{"formula": "monoclinic Cd₂Zn₈S₈TeSe", "sg": "Pm", "xc": "PBEsol", "a-axis lattice constant [Å]": 6.775, "b-axis lattice constant [Å]": 3.923, "c [Å]": 16.29, "crystal density [g cm⁻³]": 4.691, "nearest-neighbor distance averaged over all atoms [Å]": 2.357, "lattice angle β of the conventional cell [deg]": 97.99}
{"formula": "monoclinic BiSbSTe₂", "sg": "Cm", "case": "+1.6% equibiaxial strain in (100)", "xc": "PBE+D3(BJ)", "V/N [Å3/atom]": 30.1}
{"formula": "orthorhombic Fe₄STe₃", "sg": "Pmm2", "case": "+2% equibiaxial strain in (100)", "xc": "r2SCAN", "net magnetization [Bohr magnetons per atom]": 1.26}
{"formula": "hexagonal WHfSi₂", "sg": "P-6m2", "xc": "r2SCAN", "average DOS within approximately ±0.2 eV of the Fermi level [states/eV per atom]": 0.418, "average electron speed at the Fermi level [10⁵ m/s]": 4.531}
{"formula": "orthorhombic MgHf₂O₅", "sg": "Cmcm", "case": "+2.25% strain along the [001] axis, no transverse cell relaxation", "xc": "PBE", "remark": "doubtful", "directionally averaged hole effective mass (harmonic mean) [m_e]": 1.112}
{"formula": "ZrTiO4", "sg": "F-43m", "case": "on the lattice of GeTiO4", "measured": "unstrained ZrTiO4 (alloy, Pbcn): band gap = 3.65 eV (diffuse reflectance at room temperature)", "xc": "AM05", "calculated minimum vertical band gap [eV]": 4.863}
{"formula": "orthorhombic W₃TeO₁₂", "sg": "Pmm2", "xc": "SevenNet-l3i5 (machine-learned potential)", "remark": "without LO-TO splitting", "highest-frequency Γ mode without LO–TO splitting [cm^-1]": 987}
{"formula": "trigonal Sc₂Ge₂Te₅", "sg": "P-3m1", "case": "+1% strain along the [11-20] axis, no transverse cell relaxation", "xc": "rev-vdW-DF2", "energy relative to the unstrained structure [meV/atom]": 0.622, "uniaxial stress σ (positive in tension) [GPa]": 0.750}
{"formula": "tetragonal MnFeNi₆", "sg": "P4/mmm", "case": "+0.8% uniaxial strain parallel to [001]", "xc": "MEAM (force field)", "V/N [Å3/atom]": 11.3}
{"formula": "tetragonal MnCr₂O₄", "sg": "I4₁/amd", "xc": "PBE+U", "maximum spin magnetic moment on a single atom [μB]": 4.570}
{"formula": "orthorhombic Cu₂Zn₃O₅", "sg": "Imm2", "xc": "PBE", "average DOS within approximately ±0.2 eV of the Fermi level [states/eV per atom]": 0.482, "spin polarization P close to the Fermi level [%]": -65.05, "maximum spin magnetic moment on a single atom [μB]": 0.558}
{"formula": "rhombohedral Ru₂CoNiSi₈", "sg": "R3m", "xc": "PBEsol", "average DOS within approximately ±0.4 eV of the Fermi level [states/eV per atom]": 0.347}
{"formula": "orthorhombic TiTaMo₂", "sg": "Imm2", "xc": "PBEsol", "d_max from Mo to its first coordination shell [Å]": 2.772}
{"formula": "orthorhombic ZrTiSiGe", "sg": "Pmm2", "case": "-3% uniaxial strain parallel to [100]", "xc": "PBEsol", "a-axis lattice constant [Å]": 3.655, "b-axis lattice constant [Å]": 3.888, "c [Å]": 4.610, "crystal density [g cm⁻³]": 6.078, "nearest-neighbor distance averaged over all atoms [Å]": 2.673, "shortest Ge–X distance (X in the first shell) [Å]": 2.670}
{"formula": "Ru6GaSn", "sg": "P-6m2", "xc": "revPBE", "remark": "doubtful: it includes the strain energy of another functional's geometry", "enthalpy of formation [eV atom⁻¹]": 0.19}
{"formula": "tetragonal SnGeSi₆", "sg": "P-42m", "xc": "rev-vdW-DF2", "enthalpy of formation [eV atom⁻¹]": 0.09}